Computed values

HSE predicts that ScMoN3 [Cmcm] has a theoretical band gap of 1.14 eV.
HSE predicts that Ag₃Cl₂At [Imm2, #44] (remark: doubtful) has a directionally averaged hole effective mass (harmonic mean) of 0.737 mₑ.
GGA-PBEsol predicts that HfRu₂B₂ [I4/mmm, #139] (P = 8 GPa) has a density of states within about 0.2 eV of the Fermi energy of 0.597 states/eV per atom.
r2SCAN+D3(BJ) gives rhombohedral Se [R3̄, #148] (P = 4 GPa) a volume per atom of 23.2 Å³ per atom. Experiment gives Se (R-3) at ambient pressure a volume of 27.51 Å³/atom (diffraction).
HSE03 gives AgPt₅ [C2/m, #12] a volume per atom of 15.5 Å³ per atom.
HSE gives Na₂GeBrCl₃ [Amm2, #38] a max. Γ phonon freq. (computed cell) of 211.4 cm⁻¹.
WC gives Mo3Ru [Pm-3n] a density of states within about 0.2 eV of the Fermi energy of 1.169 states/eV per atom.
PET-MAD-S 1.6+D3(BJ) (machine-learned potential) predicts that PbCd4Te5 [Imm2] has a volume per atom of 36.7 Å³ per atom.